In experiments on Zr3Sn (Pm-3n), the volume is 22.31 Å³/atom (diffraction). Within r²SCAN, Zr3Sn [I4/mmm] is found to have a volume of 22.4 Å³/atom.
Within r2SCAN+rVV10, Zr2CSe2 [P-3m1] is found to have a volume of 19.8 Å³/atom.